Computed values

When WMoSe$_2$Te$_2$ [P3m1] is calculated with r²SCAN+rVV10 (remark: without LO-TO splitting), the highest optical phonon frequency at Γ is 342 cm-1.

We ran SevenNet-0 (machine-learned potential) on Li$_6$Hf$_2$S$_7$ [C2/c] (remark: without LO-TO splitting) and found that its highest optical phonon frequency at Γ is 364 cm-1.

When calcite-type cadmium carbonate is calculated with MACE-MPA-0 (machine-learned potential) (remark: without LO-TO splitting), the highest optical phonon frequency at Γ is 1350 cm-1. Measurements on CdCO3 (R-3c) find a highest zone-centre phonon of 1393 cm⁻¹ (powder, Raman at ambient conditions).

We ran PBEsol on CdZnHg2Te4 [P-42m] (+2% uniaxial strain along [001]) (remark: without LO-TO splitting) and found that its highest optical phonon frequency at Γ is 168 cm-1.